{"formula": "zinc-blende CdTe", "sg": "F-43m", "case": "-4.5% uniaxial strain along [111], other dimensions held", "xc": "LDA", "computed lowest direct bandgap [eV]": 0.697, "measured": "unstrained CdTe (F-43m): band gap 1.45 eV (298 K)"}
{"formula": "GaInSSe", "case": "2D sheet", "xc": "PBEsol", "remark": "without LO-TO splitting", "highest-frequency Γ mode without LO–TO splitting [1/cm]": 310}
{"formula": "In4AlP5", "sg": "Imm2", "case": "at 6 GPa", "xc": "AM05", "harmonic average of the effective mass of holes over crystal directions [mₑ]": 0.218}
{"formula": "IrCuAl2", "sg": "P4/mmm", "case": "at 2 GPa", "xc": "PBEsol", "lowest optical phonon frequency at Γ (imaginary shown as negative) [1/cm]": 126.1}
{"formula": "Ge2O6Ti", "sg": "C2", "xc": "PBE", "distance from germanium to the closest atom in its first coordination shell [angstrom]": 1.754, "longest center-to-vertex distance in the Ge coordination polyhedron [angstrom]": 1.774}
{"formula": "berlinite aluminum orthophosphate", "sg": "P3_221", "case": "under an applied pressure of 5 GPa", "xc": "PBE", "atomic volume [Å³/atom]": 12.1, "measured": "AlPO4 (P3121) at ambient pressure: volume 12.89 Å³/atom (diffraction)"}
{"formula": "Co4FeInO7", "sg": "P6_3/mmc", "xc": "PBE+U", "formation energy per atom [eV atom⁻¹]": -1.49}
{"formula": "hexagonal zinc monoselenide", "case": "(10-10) biaxial strain, ε = -2.4%", "xc": "PBEsol+D3", "atomic volume [Å³/atom]": 21.8, "measured": "unstrained ZnSe (P63mc): volume 22.39 Å³/atom (diffraction)"}
{"formula": "NiAs-type molybdenum mononitride", "sg": "P6_3/mmc", "case": "ε_biax = +2.25% in the (0001) plane, all other strains zero", "xc": "SevenNet-0 (machine-learned potential)", "elastic strain energy [meV atom⁻¹]": 22.07, "half-trace of the in-plane stress tensor (compression negative) [GPa]": 14.94}
{"formula": "HfSi4Ti3", "sg": "Pmmm", "xc": "SevenNet-l3i5 (machine-learned potential)", "atomic volume [Å³/atom]": 15.4}
{"formula": "δ-AuSn", "sg": "P6_3/mmc", "xc": "LDA (VWN)+SOC", "D(E) averaged from about 0.2 eV below to about 0.2 eV above EF [states/eV per atom]": 0.318, "mean magnitude of the group velocity on the Fermi surface [10⁵ m/s]": 10.98}
{"formula": "rhombohedral germanium(II) telluride", "case": "(11-20) biaxial strain, ε = -1%", "xc": "PBEsol", "remark": "without LO-TO splitting", "highest-frequency Γ mode without LO–TO splitting [1/cm]": 119, "measured": "unstrained GeTe (R3m): highest zone-centre phonon 123 cm⁻¹ (Raman)"}